First-principles data

Within HSE06 hybrid DFT, tetragonal Cd2Mg2S2SeTe [P4/mmm, tetragonal] is found to have a V/N of 22.0 Å3/atom. Within TM, tetragonal Fe2MnNi5 [I4/mmm, tetragonal] ((001) biaxial strain, ε = -3%) is found to have an electronic density of states near the Fermi level (within about 0.2 eV) of 0.693 states/eV per atom, a spin polarization near the Fermi level of -19.91 % and a maximum local spin moment of 3.197 Bohr magnetons. Within r2SCAN meta-GGA, rhombohedral IrRh4 [R-3m, rhombohedral] is found to have an electronic density of states near the Fermi level (within about 0.2 eV) of 1.184 states/eV per atom. tetragonal Mn5Ta4V [P4/mmm, tetragonal] ((001) biaxial strain, ε = +2%) was studied in DFT (PBEsol), where its V/N equals 13.8 Å3/atom. Within PET-MAD-S 1.6 (machine-learned potential), blue gold (AuIn2) (+1.5% strain applied along the [111] axis) is found to have a total energy per atom referenced to zero strain of 0.657 meV atom⁻¹ and a uniaxial tensile stress (negative in compression) of 0.622 GPa. Within HISS, YGaSnSi [P4/mmm] (+3% biaxial strain in the (110) plane) is found to have a V/N of 21.9 Å3/atom. orthorhombic B2HfNb [Amm2, orthorhombic] was studied in r2SCAN meta-GGA, where its electronic density of states near the Fermi level (within about 0.2 eV) equals 0.321 states/eV per atom and its Fermi-surface average of v_F equals 5.540 10⁵ m/s. Within PET-OMat-S+D3(BJ) (machine-learned potential), triclinic C9H5N [P-1, triclinic] (under an applied pressure of 1 GPa) is found to have a V/N of 10.2 Å3/atom. Measurements on C9H5N (P-1) at ambient pressure find a volume of 11.28 Å³/atom (120 K, diffraction). Within r2SCAN0, rhombohedral Ag3AsS3Te [R3m, rhombohedral] is found to have a calculated minimum vertical band gap of 2.184 eV. Within DFT (PBEsol), monoclinic Mo7W5 [P2/m, monoclinic] ((001) biaxial strain, ε = -2%) (remark: doubtful) is found to have a n(589 nm) of 3.988. Within r2SCAN meta-GGA, monoclinic Cd3Se2Sn2Te3 [C2/m, monoclinic] ((001) biaxial strain, ε = -1.5%) is found to have a unit cell dimension a of 13.97 angstrom, a b-axis length of 4.262 angstrom, a c lattice constant of 10.65 angstrom, a density of 6.745 g/cm³, a mean NN distance of 2.868 angstrom and a shortest Cd–neighbor distance in the first coordination shell of 2.831 angstrom. Within HSE06 hybrid DFT, tetragonal Mo3Nb2Ta [P4/mmm, tetragonal] is found to have an electronic density of states near the Fermi level (within about 0.4 eV) of 0.609 states/eV per atom. orthorhombic Ge4NiRuY2 [Amm2, orthorhombic] was studied in DFT (PBEsol), where its V/N equals 18.1 Å3/atom. Within MACE-MPA-0 (machine-learned potential), orthorhombic Mo2NiRh [Pmmn, orthorhombic] ((001) biaxial strain, ε = +1.5%) is found to have a V/N of 14.3 Å3/atom. monoclinic KNaNb2S6 [Cm, monoclinic] was studied in DFT (PBEsol), where its G_VRH equals 16.89 GPa, its Young's modulus E in the Hill approximation equals 43.60 GPa, its polycrystalline Poisson's ratio ν (Hill average) equals 0.291, its polycrystalline longitudinal elastic wave velocity v_l equals 4.165 km/s, its polycrystalline shear wave velocity equals 2.262 km/s and its elastic Debye temperature θ_D equals 267.6 K. Within PET-MAD-S 1.6 (machine-learned potential), tetragonal CdPb3Se4 [P4/mmm, tetragonal] (-3% strain applied along the [110] axis) is found to have a total energy per atom referenced to zero strain of 9.426 meV atom⁻¹ and a uniaxial tensile stress (negative in compression) of -3.785 GPa.